DFT results

shandite-type Rh3Pb2Se2 | SCAN (remark: doubtful: it includes the strain energy of another functional's geometry) | formation energy -0.35 eV per atom
beta-dimagnesium silicide | r2SCAN meta-GGA | bulk modulus 58 GPa; vs measured: bulk modulus = 55 GPa
rock-salt TiN (Fm-3m) | DFT (PBEsol) (remark: without LO-TO splitting) | highest zone-center phonon 536 cm⁻¹
2H-zinc(II) selenide, biaxially strained by -0.75% in the (0001) plane | DFT (PBEsol) | strain normal to the (0001) plane 0.466 %
GaAlAsSb (P3m1) | PET-MAD-S 1.6 (machine-learned potential) | bulk modulus 59 GPa
In3GaSe3S, sheet, biaxial strain ε_∥ = +0.75% | DFT-LDA | electron affinity 4.54 eV
AsTaO4 (Cmcm) | WC | theoretical band gap 1.78 eV
HfO2 (P42/nmc), +3% shear strain between [100] and [001] | DFT (PBE) | mean distance to the nearest neighbour 2.057 Å | shortest distance from O to its first shell of neighbours 2.054 Å | longest distance from O to its first shell of neighbours 2.071 Å
PbCd2I6 (R3m) | DFT-LDA | volume 34.9 Å³ per atom
Ge2C3 (R-3m), under 1.5 GPa pressure | DFT-LDA | density of states within about 0.2 eV of the Fermi level 0.165 states/eV per atom
CoRhAl2 (P4/mmm) | DFT-LDA | magnetic moment 0.01 μB per atom
Sr3ZrTiRuO9 (P3m1), -1.6% strain applied along the [0001] axis | HSE06 hybrid DFT | magnetic moment 0.13 μB per atom
arsenic (As), sheet, biaxial strain ε_∥ = -2% | PBE+D3 (remark: doubtful) | energy relative to the unstrained cell 7.861 meV/atom
HfTiBN (R3m), biaxially strained by +1% in the (0001) plane | DFT (PBEsol) | density of states within about 0.2 eV of the Fermi level 0.226 states/eV per atom | mean Fermi velocity 4.145 10⁵ m/s
W7Nb (P-4m2), +0.8% strain applied along the [100] axis | LAK (remark: doubtful) | density of states within about 0.2 eV of the Fermi level 0.461 states/eV per atom
Mn3FePd3Ni (Imm2), ε = +3% along [100], all other strain components zero | r2SCAN meta-GGA (remark: not the ground state) | density of states within about 0.2 eV of the Fermi level 0.484 states/eV per atom | spin polarisation near the Fermi level -44.38 % | largest spin moment on one atom 3.999 μB